a fit to the RPA's screening (on r2SCAN's bands) predicts that InVO4 (Pbcn, #60) has an inverse range of the screening of 1.40 Å⁻¹. r²SCAN predicts that ScCo3B2 (P6/mmm, #191) has a shear modulus of 144 GPa and a Young's modulus of 357 GPa. PBEsol gives CrCoAl2 (P4/mmm, #123) a density of 5.51 g/cm³, an energy above competing phases of 111 meV/atom and a states at Fermi level of 0.59 per eV per atom. r²SCAN gives Mn3Fe2Ge (P2/c, #13) a net moment of 0.00 μB per atom. r2SCAN+rVV10 predicts that GaNbMoO7 (Cm) (no spin) has a density of 4.78 g/cm³ and a cohesive energy of 5.89 eV/atom. r2SCAN+rVV10 predicts that GaZrO4 (C2/m) has a volume of 12.3 Å³ per atom. r2SCAN+rVV10 predicts that RePdP2 (P21/m, #11) has a density of 9.67 g/cm³, an energy above competing phases of 91 meV/atom, a cohesive energy of 5.26 eV/atom and a states at Fermi level of 0.27 per eV per atom. r²SCAN predicts that Ag4CdFe2TiO8 (C2/m, #12) has an energy above competing phases of 39 meV/atom. r²SCAN predicts that Fe3Al2Si4 (Cmcm, #63) has an energy of formation of -0.25 eV per atom. r²SCAN predicts that Fe2Al3 (I4/mmm, #139) has a density of 5.15 g/cm³, a cohesive energy of 4.22 eV/atom and a states at Fermi level of 0.544 per eV per atom. r²SCAN gives the (001) surface of Mn2HgGa (P4/mmm, #123) a work function of 3.97 eV. r²SCAN predicts that the (221) surface of Fe5Si3 (Cmmm, #65) has a work function of 4.67 eV. r2SCAN+U+rVV10 gives the (11-23) surface of Rb4MnCl6 (R-3c, #167) a surface energy of 0.35 J/m². r2SCAN+rVV10 predicts that SiTe2Se2 (P1, #1) has a density of 4.87 g/cm³, an energy above competing phases of 236 meV/atom and a cohesive energy of 3.11 eV/atom. r²SCAN predicts that ZrAu2Al2 (P4/nmm, #129) has a volume of 18.1 Å³ per atom. r²SCAN gives Sc4B (Cmcm) an energy of formation of -0.11 eV per atom. r²SCAN predicts that Nb6GaC4 (Cmcm, #63) has an energy of formation of -0.64 eV per atom. PBEsol predicts that Mn2Hf3MoN3 (Cmme, #67) has an energy of formation of -1.18 eV per atom. PBEsol gives Sc6Ga2O (Fm-3m) an energy of formation of -1.03 eV per atom. HSE06 gives Ca5V3O13 (P63/m, #176) a theoretical band gap of 3.43 eV. r2SCAN+rVV10 gives GaNbSbO5 (C2, #5) a net moment of 0.00 μB per atom. r2SCAN+rVV10 predicts that Pr2PtGeRu2O12 (P312, #149) has a gain of a spin spiral over the lowest collinear order of 0.2 meV per magnetic atom. the learned potential PET-MAD, at its own relaxed structure and not DFT's predicts that Y2MoO6 (P21/c, #14) has a volume in a learned potential, at its own relaxed structure of 12.75 Å³ per atom, a formation energy in a learned potential, at its own relaxed structures of -3.190 eV per atom and an energy above rivals in a learned potential, at its own relaxed structures of 31 meV per atom. Experimentally, Y2MoO6 (C2/c) has a volume of 12.70 Å³/atom (diffraction). r²SCAN predicts that PbFe4PoO9 (Pmc21, #26) has a volume of 13.7 Å³ per atom. r²SCAN predicts that Fe3Al4Ge (P4/nmm) has a bulk modulus of 122 GPa. HSE06 gives Ta2VO6 (Pbcn) a theoretical band gap of 1.98 eV. r2SCAN+rVV10 gives CaAlC2 (P1, #1) a volume of 13.2 Å³ per atom. r2SCAN+rVV10 predicts that RbNdTa2O6 (Pmma, #51) (remark: 4f levels left out) has a theoretical band gap of 0.00 eV. HSE06+D3 gives InTaS4 (P21/c, #14) a theoretical least direct gap of 1.17 eV and a density of 5.79 g/cm³. r2SCAN+rVV10 predicts that Mn2Au3Sb3 (P4/mmm, #123) has an energy of formation of -0.05 eV per atom. evGW0 from r2SCAN predicts that wurtzite AlN (P63mc, #186) has a least direct gap by evGW0 of 6.61 eV. Measurements on it find a band gap of 6.0 eV (hexagonal). r2SCAN+rVV10 gives CuPdP2O7 (Cc) a volume of 11.8 Å³ per atom.